Computed values

rVV10 run on AlYBN₃ (P3̄m1) finished: ρ_calc = 3.311 g cm⁻³, mean NN distance = 1.868 Å, lattice parameter a = 3.077 Å, cell parameter along the c axis = 20.64 Å, average nearest-neighbor distance at the 3-coordinate Y site = 2.052 Å
PBEsol run on rock-salt TaC (Fm3̄m) finished: bulk modulus K = 346 GPa; vs expt.: bulk modulus 330 GPa (298 K, isothermal)
PET-OMAD-S (machine-learned potential) run on ordered In₀.₆₂₅Ga₀.₃₇₅N (P4̄) finished: volume = 13.8 Å3/atom
HSE06@PBE run on Al₆N₅P (P6̄m2) finished: theoretical minimum direct band gap = 2.274 eV
r2SCAN run on ordered In₀.₇₅Ga₀.₂₅P (Cm) finished: hole eff. mass (directional harmonic avg.) = 0.208 m0
PBE run on beta-TaNO (P2₁/c), +3% uniaxial deformation along [100] finished: E(ε) − E(0) = 9.340 meV/atom, stress along the uniaxial loading direction (positive for tension) = 9.308 GPa
PBEsol run on RuHfSr₂O₆ (I4/m), -1% biaxial strain parallel to (100) finished: mean density of states in a window of roughly ±0.2 eV centred on EF = 0.266 states/eV per atom, spin polarization ratio near the Fermi energy = -89.55 %, max. atomic spin moment ms = 1.378 μ_B, E(ε) − E(0) = 2.887 meV/atom, average in-plane normal stress (+ tensile, − compressive) = -3.464 GPa
WC run on CrBN₂ (P6̄m2) (remark: doubtful: it includes the strain energy of another functional's geometry) finished: formation energy from the elements = 0.05 eV per atom
PBE run on L10 FePt (P4/mmm), +1% biaxial strain in the (001) plane, other dimensions held finished: net magnetization = 1.67 μB per atom; vs expt.: unstrained FePt (P4/mmm): net moment 1.7 μB/atom
PBE run on TiN finished: C44 = 163.2 GPa, Poisson's ratio (Hill) = 0.227, polycrystalline longitudinal elastic wave velocity vl = 9.905 km/s, isotropic aggregate VS = 5.883 km/s, elastic Debye temperature θD = 913.4 K; vs expt.: C44 163 GPa (cubic), Poisson's ratio 0.19 (polycrystal, 298 K), longitudinal speed of sound 9.4 km/s (Brillouin scattering), transverse speed of sound 5.72 km/s (Brillouin scattering), Debye temperature 636 K (B1, calorimetric, computed per mole of metal atoms, not per mole of all atoms, low-temperature specific heat)
PBE run on MnRe₃Hf₉P (P6₃/mmc) finished: formation energy from the elements = -0.43 eV per atom
RPBE run on ordered Ga₀.₅Al₀.₅N (P3m1) finished: energy per atom referenced to the Pmn21 structure = 5.13 meV/atom
LDA run on MoTiN₂ (Pmm2), +2% biaxial strain in (100), no Poisson relaxation (remark: doubtful) finished: mean density of states in a window of roughly ±0.2 eV centred on EF = 0.102 states/eV per atom
PET-OMat-S (machine-learned potential) run on Co₂Fe₃V₃ (P4̄m2) finished: min. optical phonon freq. at Γ (imag. as negative) = 146.7 cm^-1
GFN1-xTB (tight binding) run on In₆N₅P (P3m1), -1.6% biaxial strain parallel to (0001) finished: E(ε) − E(0) = 3.491 meV/atom, average in-plane normal stress (+ tensile, − compressive) = -1.859 GPa
PBEsol run on Mg2SiGeN4 (Pc), +0.75% biaxial strain in the (010) plane finished: distance from Mg to its farthest first-shell neighbor = 2.126 Å, strain along the (010) plane normal = -0.544 %
SCAN run on ordered GeS₀.₅Te₀.₅ (Pm), +1.6% biaxial strain parallel to (100) finished: electron effective mass m* = 0.27 m0
PET-OMAD-S (machine-learned potential) run on ordered NiSi₀.₂₅Ge₀.₇₅ (Pm), -1% uniaxial deformation along [010] finished: volume = 12.8 Å3/atom
SevenNet-0 (machine-learned potential) run on SnMgAs₂ (R3m) finished: VRH shear modulus G = 12.74 GPa, Hill-averaged Young's modulus = 34.50 GPa, C11 = 63.85 GPa, C12 = 35.76 GPa, C13 = 23.91 GPa, C33 = 61.98 GPa
PBE+D3(BJ) run on ordered InSe₀.₅S₀.₅ (P6̄m2) (remark: without LO-TO splitting) finished: highest phonon wavenumber at q = 0 (without LO–TO splitting) = 272 cm^-1
LDA+U run on cubic CdRbF₃ finished: VRH shear modulus G = 26.58 GPa, Hill-averaged Young's modulus = 71.27 GPa, C11 = 146.4 GPa, C12 = 38.79 GPa, C44 = 15.88 GPa, Poisson's ratio (Hill) = 0.341; vs expt.: shear modulus 25.7 GPa (perovskite (cubic), 298 K, Hill average from single-crystal constants, ultrasonic pulse), C11 109.6 GPa, C12 37.3 GPa, C44 20.4 GPa, Poisson's ratio 0.316 (perovskite (cubic), 298 K, Hill average from single-crystal constants, ultrasonic pulse)
PET-OMAD-S (machine-learned potential) run on Ga₃Ta (I4/mmm) finished: min. optical phonon freq. at Γ (imag. as negative) = 95.38 cm^-1
LDA run on MgKCsSe₂ (P4̄m2) finished: volume = 32.1 Å3/atom
GW (G₀W₀@PBE) run on Ga₂In₂P₃As (R3m), +3% biaxial strain parallel to (0001) finished: theoretical band gap = 0.60 eV